formula & symmetry & case & method & remark & top zone-centre optical mode [1/cm] & experiment \\
\hline
tetragonal ZnCu$_{2}$Br$_{4}$ & P$\bar{4}$2m & pressure: 3 GPa & GFN1-xTB (tight binding) & without LO-TO splitting & 217 & - \\
trigonal Al$_{2}$GaPN$_{2}$ & P3m1 & - & PET-OMAD-S (machine-learned potential) & without LO-TO splitting & 659 & - \\
trigonal Ga$_{3}$Ag$_{3}$S$_{3}$Te$_{2}$Se & P31m & - & rVV10 & without LO-TO splitting & 282 & - \\
3R-molybdenum diselenide & R3m & +0.5% axial strain in the [1$\bar{1}$00] direction & HSE06+D3 & without LO-TO splitting & 370 & MoSe2 (2H, P63/mmc): highest zone-centre phonon 353 cm⁻¹ (few layers, film, 2 layers, 300 K, confocal Raman) \\
tetragonal Zn$_{2}$RhSc$_{3}$ & P4/mmm & keeping the Y$_{3}$RhZn$_{2}$ lattice & DFT-r2SCAN & without LO-TO splitting & 215 & - \\
tetragonal Pd$_{2}$CuMg & P4/mmm & keeping the MgPtPd$_{2}$ lattice & DFT-HSE06 & without LO-TO splitting & 239 & - \\
trigonal Al$_{3}$GaIn$_{2}$P$_{6}$ & P31m & - & SevenNet-l3i5 (machine-learned potential) & without LO-TO splitting & 387 & - \\
trigonal In$_{2}$Mg$_{2}$CaBa & P$\bar{3}$m1 & - & DFT-PBEsol & without LO-TO splitting & 237 & - \\
cubic InIrTiCa & F$\bar{4}$3m & - & N12 & without LO-TO splitting & 267 & - \\
rhombohedral La$_{2}$CdSiO$_{6}$ & R$\bar{3}$ & - & MACE-MPA-0 (machine-learned potential) & without LO-TO splitting & 664 & - \\
VGaF6 & R-3 & +2.25% biaxial strain in the (0001) plane & DFT (LDA) & doubtful: it relaxed to a cell whose proportions differ from the given one's by over 8%; without LO-TO splitting & 619 & - \\
trigonal ScHgRbF$_{6}$ & P312 & +1.2% axial strain in the [11$\bar{2}$0] direction & DFT-r2SCAN & without LO-TO splitting & 478 & - \\
orthorhombic Li$_{5}$Mn & Cmmm & - & DFT-r2SCAN & not the ground state; without LO-TO splitting & 369 & - \\
monoclinic Cu$_{2}$Ge$_{4}$Sb$_{5}$As & Cm & - & SevenNet-0 (machine-learned potential) & without LO-TO splitting & 228 & - \\
orthorhombic AgYSrSSe$_{2}$ & Cmcm & - & DFT-PBEsol & without LO-TO splitting & 258 & - \\
orthorhombic Ga$_{2}$AlNAs$_{2}$ & Imm2 & - & DFT-r2SCAN & without LO-TO splitting & 474 & - \\
LaZrAs2 & R-3m & - & DFT-PBEsol & without LO-TO splitting & 223 & - \\
MoN2F4 & P-1 & at 2 GPa & r²SCAN+rVV10 & without LO-TO splitting & 2416 & - \\
Al2O3 & P63/mmc & at 12 GPa & DFT-PBEsol & without LO-TO splitting & 903 & Al2O3 (corundum, R-3c) at ambient pressure: highest zone-centre phonon 751 cm⁻¹ (ceramic, Raman backscattering) \\
trigonal InBPAs & P3m1 & - & PET-OMAD-S (machine-learned potential) & without LO-TO splitting & 694 & - \\
tetragonal LaMgNO & P4/mmm & - & PET-OMAD-S (machine-learned potential) & without LO-TO splitting & 459 & - \\
orthorhombic Al$_{3}$PtNb$_{2}$ & Cmmm & - & HISS & without LO-TO splitting & 353 & - \\
HfTa2Pt2S10 & C2/m & +1.5% biaxial strain in the (100) plane, other dimensions held & rVV10 & without LO-TO splitting & 349 & - \\
tetragonal PbMgCs$_{2}$Te$_{4}$ & I$\bar{4}$2m & - & LDA+SOC & without LO-TO splitting & 237 & - \\
tetragonal AgPdY$_{2}$ & P4/mmm & biaxially strained by +1% in the (110) plane & optPBE-vdW & without LO-TO splitting & 160 & - \\
4H-Ag & P63/mmc & -2% biaxial strain in the (0001) plane & DFT-HSE06 & without LO-TO splitting & 151 & - \\
orthorhombic tungsten mononitride & Pnma & - & DFT-PBEsol & without LO-TO splitting & 645 & - \\
monoclinic Zr$_{2}$TiS$_{2}$Se$_{4}$ & C2/m & biaxially strained by +0.75% in the (010) plane & r²SCAN+D3(BJ) & without LO-TO splitting & 316 & - \\
orthorhombic SnAg$_{2}$BaS$_{4}$ & I222 & -3.6% uniaxial deformation along [010], cell otherwise fixed & MACE-MPA-0 (machine-learned potential) & without LO-TO splitting & 330 & - \\
SnCd2Hg2Se5 & I-4m2 & - & DFT-PBEsol & without LO-TO splitting & 178 & - \\
Rb5K3S4 & Pm & - & PET-MAD-S 1.6 (machine-learned potential) & without LO-TO splitting & 202 & - \\
orthorhombic Ag$_{4}$Au & Immm & - & DFT-PBEsol & without LO-TO splitting & 166 & - \\